In the lab, C5H4N2O2 (P21/m) at ambient pressure shows a volume of 10.17 Å³/atom (293 K, diffraction). According to HSE06+D3(BJ), C<sub>5</sub>H<sub>4</sub>N<sub>2</sub>O<sub>2</sub> [P2<sub>1</sub>/m] (at 2 GPa) has a mean atomic volume of 8.8 A^3/atom.
According to rVV10, Hf<sub>2</sub>Se<sub>7</sub>TeZr<sub>2</sub> [Cm] has a mean atomic volume of 26.7 A^3/atom.
At the HSE06 hybrid DFT level, Co<sub>4</sub>GeMg<sub>3</sub> [P4/mmm] (at 10 GPa) shows an electronic density of states near the Fermi level (within about 0.2 eV) of 0.295 states/eV per atom, an electron spin polarization in an energy window around E<sub>F</sub> of -8.84 % and a maximum spin magnetic moment on a single atom of 1.656 μB.
According to HSE06 hybrid DFT, Ca2LaInSi [I4mm] (-1.5% biaxial strain in the (001) plane) has a calculated E<sub>gap</sub> of 0.00 eV.